First-principles data

When layered hexagonal AlN (under biaxial strain of -0.75% in the (10-10) plane) is calculated with SevenNet-l3i5 (machine-learned potential), the mean atomic volume is 10 Å³/atom. Experimentally, unstrained AlN (P63mc) has a volume of 10.43 Å³/atom (diffraction). When orthorhombic TiHf2NbSi4 (Pmmm, #47) is calculated with DFT-PBEsol, the mean atomic volume is 16 Å³/atom. We ran PET-MAD-S 1.6 (machine-learned potential) on Ge2BiSbTe5 (Cm) (-0.8% biaxial strain in the (001) plane) and found that its mean atomic volume is 32 Å³/atom. When SnMgSe2 (P4mm) (at 3 GPa) is calculated with PBE+D3(BJ), the mean atomic volume is 23 Å³/atom. When alpha-Hg (R-3m) is calculated with DFT-r2SCAN, the mean atomic volume is 27 Å³/atom. Measurements on Hg (R-3m) find a volume of 23.35 Å³/atom (diffraction). We ran PET-MAD-S 1.6 (machine-learned potential) on β-Ag8SnSe6 (under biaxial strain of +1.5% in the (001) plane) and found that its mean atomic volume is 24 Å³/atom. Experiment gives unstrained Ag8SnSe6 (Pmn21) a volume of 22.80 Å³/atom (diffraction). When tetragonal Sr2HfSnO6 (I4/m, #87) is calculated with DFT-PBEsol, the mean atomic volume is 13 Å³/atom. We ran DFT-PBE on BeCdSeTe (R3m) and found that its mean atomic volume is 21 Å³/atom.